First-principles data

According to HSE, SnSiC$_{2}$ (P3m1) ((0001)-plane biaxial strain: -1.2%) has a calculated bandgap energy of 1.81 eV.
According to HSE06@PBE, NaC (disodium acetylide) (I4$_{1}$/acd) has a calculated bandgap energy of 4.59 eV.
At the HSE level, GaInN$_{2}$ (P3m1) shows a calculated bandgap energy of 1.43 eV. Measurements on In0.5Ga0.5N (alloy, wurtzite, P63mc) find a band gap of 1.75 eV (film, 295 K, optical absorption).
According to GGA-PBEsol, YSc4In2N7 (Cm) (+2.4% uniaxial strain along [010]) has a calculated bandgap energy of 0.78 eV.
At the GGA-PBE level, CaCu5-type Co$_{5}$Y ((10-10)-plane biaxial strain: -1.5%) shows a calculated bandgap energy of 0.00 eV.
According to HSEsol, Bi2FeAlO6 (R3, No. 146) (ε_[0001] = -1.5%, uniaxial) (remark: not the ground state) has a calculated bandgap energy of 3.11 eV.
At the PBE0 level, 2H-gallium(III) antimonide shows a calculated bandgap energy of 1.33 eV. When GaSb (P63mc) is measured, the band gap is 0.84 eV (nanostructure, monochromated valence EELS onset).
At the GFN1-xTB (tight binding) level, an atomically thin sheet of Mo$_{2}$S$_{3}$Se (strained +0.5% along both in-plane axes) shows a calculated bandgap energy of 1.17 eV.
At the PBE0@PBE level, Ga2TeSe (P-6m2) (at 1 GPa) shows a calculated bandgap energy of 1.37 eV. As measured, GaTe0.5Se0.5 (alloy, monoclinic, C2/m) has a band gap of 1.8 eV (nanostructure, photoluminescence).
According to GGA-PBE, BePbS$_{2}$ (R-3m) has a calculated bandgap energy of 0.00 eV.
According to HSE06@PBE, Pb$_{2}$Cs$_{2}$Br$_{5}$I (Cmmm) ((010)-plane biaxial strain: -0.8%) has a calculated bandgap energy of 1.96 eV.
At the HSE06@PBE level, Bi$_{2}$O$_{2}$Se (bismuth oxyselenide) (I4/mmm) (uniaxially strained by -4.5% along [001]) shows a calculated bandgap energy of 0.90 eV.